Calculated properties

calcium iodide (CaI2) [P-3m1] / PBE+D3(BJ) / volume 39 A^3/atom
scandium gallium oxide (ScGaO3) [P63/mmc] / DFT-PBEsol / volume 11 A^3/atom
bcc Fe [Im-3m] / EAM (force field) / volume 12 A^3/atom; vs measured: volume = 11.70 Å³/atom (8 K, diffraction)
rock-salt AgCl / PET-MAD-S 1.6 (machine-learned potential) / volume 21 A^3/atom; vs measured: volume = 21.33 Å³/atom (diffraction)
Mg3AsSb [Pmm2] / DFT-PBE / volume 27 A^3/atom
Zn5SSe2Te2 [Cm] / Stillinger-Weber (force field) / volume 25 A^3/atom
CdInAlS4 [R3m] / PET-MAD-S 1.6+D3(BJ) (machine-learned potential) / volume 23 A^3/atom
ordered Cd0.5Zn0.5Te [I-42d] / bond-order (force field) / volume 31 A^3/atom
Nb-Au compound Nb3Au [Fm-3m] / MACE-MPA-0 (machine-learned potential) / volume 18 A^3/atom; vs measured: Nb3Au (Pm-3n): volume = 17.56 Å³/atom (diffraction)
M'-type YTaO4 / DFT-PBEsol / volume 12 A^3/atom; vs measured: volume = 12.22 Å³/atom (diffraction)
hafnium zirconium platinum germanide (Hf3ZrPt4Ge4) [P-43m] / DFT-PBEsol / volume 19 A^3/atom
RbK3Se2Br6Cl6 [R3m] / r2SCAN+D3(BJ) / volume 29 A^3/atom